Simulation summary

SrMgSi in Pnma / DFT (r2SCAN) / volume per atom 25.3 Å^3/atom
K2HfF4Br2 in C2/m / DFT (r2SCAN) / volume per atom 26.7 Å^3/atom
In4PAs3 in C2/m / hybrid DFT (HSE06) / volume per atom 22.3 Å^3/atom
monoclinic zirconium(IV) molybdate in C2/c, -0.75% strain applied along the [001] axis / DFT (r2SCAN) / volume per atom 13.0 Å^3/atom [expt.: unstrained ZrMo2O8 (C2/c): volume = 13.00 Å³/atom (diffraction)]
zirconium monogermanide in Cmcm, (001)-plane biaxial strain: +1.5% / OFR2 / volume per atom 18.8 Å^3/atom
ZnCu2 in Fd-3m / DFT (PBEsol) / volume per atom 12.7 Å^3/atom
Rh5Cd in P4/mmm / DFT (PBEsol) / volume per atom 14.3 Å^3/atom
baddeleyite-type hafnium dioxide, -1.2% strain applied along the [100] axis / DFT (r2SCAN) / volume per atom 11.3 Å^3/atom [expt.: unstrained HfO2 (P21/c): volume = 11.53 Å³/atom (diffraction)]